Computed values

compound & symmetry & system & method & result & expt. \\
\hline
tetragonal K3PtO4 & P4/mmm & (101) facet & DFT-r2SCAN & surface energy per unit area 0.2 J/m² & - \\
monoclinic AcN2 & C2/c & - & DFT-r2SCAN & calculated energy band gap 0.0 eV & - \\
orthorhombic InGaO3 & Pna21 & - & DFT-r2SCAN & average volume per atom 12 Å3/atom & InGaO3 (P63/mmc): volume 11.42 Å³/atom (diffraction) \\
monoclinic SnNb2AsO7F & Pc & (010) facet & r²SCAN+rVV10 & surface energy per unit area 0.9 J/m² & - \\
hexagonal Ti2AlB6 & P6/mmm & - & DFT-r2SCAN & density 4.07 g/cm³; decomposition energy (negative if stable) 41 meV per atom; cohesive energy per atom 6.29 eV per atom; Fermi-level density of states 0.16 per eV per atom & - \\
triclinic Ca12Gd5AlTa6O36 & P-1 & - & DFT-r2SCAN & average volume per atom 13 Å3/atom & - \\
tetragonal TaW8Pt & P4/nmm & - & DFT-r2SCAN & modulus of rigidity (G) 139 GPa; tensile modulus 362 GPa & - \\
Rh2Ir7HgSn8Bi2 & R-3m & - & DFT-r2SCAN & density 12.45 g/cm³; cohesive energy per atom 4.82 eV per atom; Fermi-level density of states 0.389 per eV per atom & - \\